3R-MoS2 [R3m] was studied in rev-vdW-DF2, where its ρ equals 4.964 g/cm³, its average distance from each atom to its closest neighbor equals 2.410 Å, its cell parameter a equals 3.171 Å, its length of lattice vector c equals 18.45 Å and its ⟨d⟩ from the S site to its 3 NNs equals 2.410 Å. As measured, it has a density of 5.0098 g/cm³ (3R, single crystal) and a = 3.17, c = 18.38 Å (3-layer polytype).
S2SiO6 [P2_1/c] was studied in HSE06@PBE, where its calculated smallest valence-to-conduction band gap at the same k-point equals 7.033 eV.
HfVN2 [P-6m2] (-1.2% biaxial strain in the (0001) plane) was studied in PET-OMat-S (machine-learned potential), where its minimum optical phonon frequency ω_min at the Γ point (imaginary modes negative) equals 171.8 cm-1.
YScB2S6 [R-3] was studied in PBEsol, where its electron effective mass m* equals 0.88 m0.
Within GLLB-SC, ordered Ge0.25Si0.75 [P2/m] (uniaxial strain ∥ [100]: -0.5%) is found to have a harmonic mean of the directional hole effective masses of 0.225 m0.
Ag5CuSn2 [Pm] (-2.4% uniaxial strain along [001]) was studied in PBE, where its cell parameter a equals 5.200 Å, its b-axis length equals 4.844 Å, its length of lattice vector c equals 5.884 Å, its ρ equals 9.413 g/cm³, its average distance from each atom to its closest neighbor equals 2.896 Å and its distance from silver to the closest atom in its first coordination shell equals 2.870 Å.
CaTmMn2O6 [Pmc2_1] was studied in PBE+U, where its cell parameter a equals 7.548 Å, its b-axis length equals 5.304 Å and its length of lattice vector c equals 5.540 Å.
ZrLiPb2 [P4/nmm] (on the lattice of ZrCuPb2) was studied in PBEsol, where its average distance from each atom to its closest neighbor equals 2.878 Å and its ⟨d⟩ from the Li site to its 12 NNs equals 2.947 Å.
Within PBE, GeSc2Se2Te2 [I-4m2] (uniaxial strain ∥ [100]: +2.25%, transverse dimensions constant) (remark: doubtful: the gap is so narrow that the bands may be inverted) is found to have an electron effective mass m* of 0.35 m0.
CsCl-type caesium bromide [Pm-3m] (external pressure of 6 GPa) was studied in LDA, where its calculated smallest valence-to-conduction band gap at the same k-point equals 4.060 eV. Measurements on CsBr (Pm-3m) at ambient pressure find a band gap of 7.3 eV.
cubic perovskite caesium calcium fluoride [Pm-3m] was studied in PBE (remark: doubtful), where its harmonic mean of the directional hole effective masses equals 3.513 m0.
HfWN2 [P-6m2] (+2.4% uniaxial strain along [0001]) was studied in revTPSS, where its DOS within ~0.2 eV of EF equals 0.124 states/eV per atom.